Simulation summary

| crystal | space group | case | expt. | theory | volume [Å³ per atom] |
|---|---|---|---|---|---|
| FeSi | #12 | - | - | PBE | 12.2 |
| CaRuO3 | #140 | - | CaRuO3 (Pnma): volume 11.29 Å³/atom (diffraction) | MACE-MPA-0 (machine-learned potential) | 11.8 |
| BiO2 | #136 | - | BiO2 (P21/m): volume 23.80 Å³/atom (298 K, diffraction) | PET-OMat-S (machine-learned potential) | 16.0 |
| FeCo2Ni | #123 | +1% biaxial strain in the (100) plane | - | EAM (force field) | 11.2 |